{"compound": "Hf4Se3S5", "space_group": "Cm, no. 8", "system": "two-dimensional (2D) nanosheet, 1 monolayer", "method": "r²SCAN+rVV10", "calculated smallest valence-to-conduction band gap at the same k-point [eV]": 1.157}
{"compound": "Rb2PdC2", "space_group": "P-3m1", "system": "(11-20) surface, 5.3 Å film", "method": "DFT-PBEsol", "calculated smallest valence-to-conduction band gap at the same k-point [eV]": 1.262, "measured": "bulk Rb2PdC2 (P-3m1): smallest direct gap = 2.77 eV (powder, diffuse reflectance)"}
{"compound": "Ta2O5", "space_group": "Pmmn, no. 59", "method": "PBE0@PBE", "calculated smallest valence-to-conduction band gap at the same k-point [eV]": 5.278, "measured": "Ta2O5 (Amm2): band gap = 4.0 eV (powder, diffuse reflectance)"}
{"compound": "greenockite (CdS)", "system": "(11-20) surface, film 6.2 angstroms in thickness", "method": "PBE0@PBE", "calculated smallest valence-to-conduction band gap at the same k-point [eV]": 3.708, "measured": "bulk CdS (wurtzite, P63mc): band gap = 2.45 eV (direct)"}
{"compound": "AlN", "system": "(11-20)-oriented film, ~8 Å thick, outermost Al replaced by Ga", "method": "DFT-PBE", "calculated smallest valence-to-conduction band gap at the same k-point [eV]": 2.291}
{"compound": "BSbO4(110) slab", "space_group": "I4_1/amd, no. 141", "system": "film 4.4 angstroms in thickness", "method": "DFT-PBEsol", "calculated smallest valence-to-conduction band gap at the same k-point [eV]": 1.525}
{"compound": "Sn3SSeTe(11-20) slab", "space_group": "P3m1, no. 156", "system": "film 8.5 angstroms in thickness", "method": "DFT-HSE06", "calculated smallest valence-to-conduction band gap at the same k-point [eV]": 1.526}
{"compound": "MgCaCl4", "space_group": "P2/m, no. 10", "system": "two-dimensional (2D) nanosheet, 2-layer slab", "method": "PBE+D3(BJ)", "calculated smallest valence-to-conduction band gap at the same k-point [eV]": 5.375}
{"compound": "cubic CdF2(110) slab", "system": "film 5.8 angstroms in thickness", "method": "DFT-PBEsol", "calculated smallest valence-to-conduction band gap at the same k-point [eV]": 2.771, "measured": "bulk CdF2 (Fm-3m): smallest direct gap = 8.4 eV"}
{"compound": "Al2AsSb", "space_group": "P3m1", "system": "(11-20) surface, 8.4 Å film", "method": "DFT-PBEsol", "calculated smallest valence-to-conduction band gap at the same k-point [eV]": 1.301}
{"compound": "NbO2", "space_group": "I4_1/a, no. 88", "method": "DFT-PBE", "calculated smallest valence-to-conduction band gap at the same k-point [eV]": 0.532}
{"compound": "PAsO4", "space_group": "Pnma, no. 62", "system": "two-dimensional (2D) nanosheet, 1 monolayer", "method": "HSE06@PBE", "calculated smallest valence-to-conduction band gap at the same k-point [eV]": 6.244}
{"compound": "GaAlNP", "space_group": "P3m1", "system": "(11-20) surface, 7.0 Å film", "method": "DFT-PBE", "calculated smallest valence-to-conduction band gap at the same k-point [eV]": 1.465}
{"compound": "Nb2O5", "space_group": "P2_1/m, no. 11", "system": "two-dimensional (2D) nanosheet, 2-layer slab", "method": "HSE06@PBE", "calculated smallest valence-to-conduction band gap at the same k-point [eV]": 4.769, "measured": "bulk Nb2O5 (orthorhombic, Pbam): band gap = 3.5 eV"}
{"compound": "WMo2S6", "space_group": "Cm, no. 8", "method": "r²SCAN+D3(BJ)", "calculated smallest valence-to-conduction band gap at the same k-point [eV]": 0.990}
{"compound": "SnGe2Se3(010) slab", "space_group": "Cm, no. 8", "system": "film 6.0 angstroms in thickness", "method": "HSEsol", "calculated smallest valence-to-conduction band gap at the same k-point [eV]": 1.040}